Calculated properties

## half-Heusler ScAuSn, +3% strain along the [001] axis, no transverse cell relaxation
GW (G₀W₀@PBE) results
remark: doubtful: the gap is so narrow that the bands may be crossed or inverted
calculated min. direct gap: 1.060 eV

## RbCl [Pm-3m], -2.4% biaxial strain in the (110) plane
DFT-PBEsol results
calculated min. direct gap: 5.090 eV
experiment: unstrained RbCl (Fm-3m): band gap = 8.3 eV

## KNaSbNbO6 [F-43m], +3% biaxial strain in the (110) plane, other dimensions held
DFT-PBE results
calculated min. direct gap: 1.585 eV

## YAlN2 [Pm]
DFT-PBEsol results
calculated min. direct gap: 0.939 eV

## TiS2, ultrathin sheet, lattice fixed to that of SnS2
WC results
calculated min. direct gap: 0.591 eV

## Ba3Zr2S7 [I4/mmm]
HSEsol results
calculated min. direct gap: 1.532 eV
experiment: Ba3Zr2S7 (P42/mnm): band gap = 1.28 eV (single crystal, 295 K, photoluminescence peak)

## Cd3HgS2Se2 [Pmm2]
mBJ+SOC results
calculated min. direct gap: 1.532 eV

## Si5Ge3 [P-43m], at 1 GPa
LDA (VWN) results
calculated min. direct gap: 0.375 eV

## Cu2ZnGeTe4 [I-4], +1.6% (001) biaxial strain
hybrid DFT (HSE06) results
calculated min. direct gap: 0.583 eV

## cubic BaTiO3
DFT (r2SCAN) results
calculated min. direct gap: 2.255 eV
experiment: band gap = 3.41 eV (thermal gap from high-temperature equilibrium conductivity (above 600 C), conductivity minimum vs PO2)

## HfZrSi2O8 [C2/m]
HSEsol results
calculated min. direct gap: 4.266 eV

## MgSiN2 [P3m1]
DFT (r2SCAN) results
calculated min. direct gap: 2.018 eV
experiment: MgSiN2 (Pna21): smallest direct gap = 6.35 eV (film, optical transmittance)

## tetragonal NaBH4 [P42/nmc], starting from the P42/nmc structure
GW (G₀W₀@PBEsol) results
calculated min. direct gap: 9.118 eV

## demicheleite-(Cl) (BiSCl) [Pnma], +3% uniaxial strain along [010]
r2SCAN+D4 results
calculated min. direct gap: 2.041 eV
experiment: unstrained BiSCl (Pnma): band gap = 1.89 eV (experimental value quoted from Springer Materials)

## AlBNP [P-6m2]
HSE06@PBE results
calculated min. direct gap: 0.785 eV

## half-Heusler TaFeSb
hybrid DFT (HSE06) results
calculated min. direct gap: 2.385 eV